Calculated properties

We ran CAM-B3LYP on magnesium plumbide (#225) (on the r2SCAN structure) and found that its theoretical band gap is 2.23 eV.
We ran HISS on hexaindium heptasulfide (#11) (on the r2SCAN structure) and found that its theoretical band gap is 0.99 eV. When In6S7 (P21/m) is measured, the band gap is 0.75 eV (intrinsic dark conductivity).
When KAl₃(SO₄)₂(OH)₆ (#166) is calculated with r2SCAN+rVV10, the theoretical band gap is 6.55 eV.
When cubic Y2O3 (Ia-3) (on the r2SCAN structure) is calculated with r2SCAN0, the theoretical band gap is 6.68 eV. In experiments on it, the band gap is 5.6 eV (cubic).